Calculated properties

compound	space group	measured	method	result
FeVO4 (iron vanadate)	No. 12	FeVO4 (P-1): ordered moment = 4.51 μB (for Fe, the largest of three sites, along the ellipse's major axis, at 2 K, by neutron diffraction)	HSE06 hybrid DFT	maximum absolute site-projected moment within Fe spheres 3.94 Bohr magnetons
Cs4FeO5Rb2Zn	No. 8	-	HSE06 hybrid DFT	maximum absolute site-projected moment within Fe spheres 3.27 Bohr magnetons; maximum absolute site-projected moment within O spheres 0.14 Bohr magnetons
F6MnPb	No. 225	-	HSE06 hybrid DFT	maximum absolute site-projected moment within Mn spheres 2.57 Bohr magnetons
Br2Cl2CuK2	No. 69	-	HSE06 hybrid DFT	maximum absolute site-projected moment within Cu spheres 0.58 Bohr magnetons
CuMg2O8Ta2	No. 15	-	HSE06 hybrid DFT	maximum absolute site-projected moment within Cu spheres 0.78 Bohr magnetons
monoclinic FFeKO4S	-	-	HSE06 hybrid DFT	maximum absolute site-projected moment within Fe spheres 3.48 Bohr magnetons
CsAgF5	Immm	-	HSE06 hybrid DFT	maximum absolute site-projected moment within Ag spheres 0.29 Bohr magnetons
C24H32CuN4O6	P-1	-	HSE06 hybrid DFT	maximum absolute site-projected moment within Cu spheres 0.73 Bohr magnetons
AgF8Hg2Sr	No. 119	-	HSE06 hybrid DFT	maximum absolute site-projected moment within Ag spheres 0.69 Bohr magnetons
Ni2S3 (nickel(III) sulfide)	No. 167	-	HSE06 hybrid DFT	maximum absolute site-projected moment within Ni spheres 1.06 Bohr magnetons
CdNiO6Pu	No. 15	-	HSE06 hybrid DFT	maximum absolute site-projected moment within Pu spheres 1.30 Bohr magnetons; maximum absolute site-projected moment within Ni spheres 0.88 Bohr magnetons; maximum absolute site-projected moment within O spheres 0.18 Bohr magnetons
Se4Ti2Zr	No. 12	-	HSE06 hybrid DFT	maximum absolute site-projected moment within Ti spheres 0.97 Bohr magnetons; maximum absolute site-projected moment within Zr spheres 0.18 Bohr magnetons
Ra3Y2Cu2PtO10	C2/m	-	HSE06 hybrid DFT	maximum absolute site-projected moment within Cu spheres 0.69 Bohr magnetons
Mg3V4(PO4)6	P-1	-	HSE06 hybrid DFT	maximum absolute site-projected moment within V spheres 1.51 Bohr magnetons
F5Li5MnO	No. 187	-	HSE06 hybrid DFT	maximum absolute site-projected moment within Mn spheres 3.92 Bohr magnetons
Ca2Cl8KMn	No. 10	-	HSE06 hybrid DFT	maximum absolute site-projected moment within Mn spheres 3.75 Bohr magnetons